DFT results

At the hybrid DFT (HSE06) level, trigonal SnCd2SSe2 (P3m1) shows a computed VBM–CBM gap of 0.33 eV.
At the HISS level, monoclinic Li2ZnSnSeTe3 (Cm) (remark: doubtful) shows a m_h* (harmonic average over directions) of 0.415 m_0.
According to DFT (LDA), tetragonal ordered BaCa4Zn0.5Cd0.5 (I4/mmm) has a computed VBM–CBM gap of 0.00 eV.
According to DFT (r2SCAN), monoclinic ordered Ga0.2Al0.8As (Cm) has a formation energy from the elements of -0.60 eV/atom.
At the M06-SX level, tetragonal BaMn2SbAs (I4mm) (remark: not the ground state) shows a computed VBM–CBM gap of 0.00 eV.
According to HISS, Pb5S4Se (I4/mmm) has an electron effective mass of 0.17 m_0.
According to hybrid DFT (HSE06), cubic BaSrZn (F-43m) has a computed VBM–CBM gap of 0.00 eV.
According to rev-vdW-DF2, cubic ordered Si0.5Ge0.5 (I213) has an electronic DOS in a window of about ±0.4 eV centered on the Fermi energy of 0.179 states/eV per atom.
According to DFT (r2SCAN), orthorhombic ordered Al0.6Ga0.4P0.2As0.8 (Imm2) (pressurized to 1 GPa) has an average volume per atom of 22.0 Å3/atom.
According to DFT-PBEsol, monoclinic Mg2PbHg3Se3Te3 (Cm) has a computed VBM–CBM gap of 0.50 eV.
According to DFT (r2SCAN), MoN (P63/mmc) (+0.5% uniaxial strain along [0001]) has an average volume per atom of 10.0 Å3/atom. Experiment gives unstrained MoN (P63mc) a volume of 10.01 Å³/atom (diffraction).
According to r2SCAN+SOC, orthorhombic NbTa2W3 (Cmm2) has an average volume per atom of 16.9 Å3/atom.